formula; space group; system; functional; remark; result; experiment
AuInNI; R3m, No. 160; same cell size and shape as AuGaNI; r²SCAN+D3(BJ); -; "DOS within ~0.2 eV of EF 0.522 states/eV per atom; ⟨vF⟩ 6.004 10⁵ m/s"; -
cubic BaF2; Fm-3m, No. 225; +1.6% axial strain in the [111] direction; DFT-PBE; doubtful; "a 6.252 Å; mean nearest-neighbour distance 2.699 Å; shortest Ba nearest-neighbour distance 2.699 Å"; unstrained BaF2 (Fm-3m): a = 6.2 Å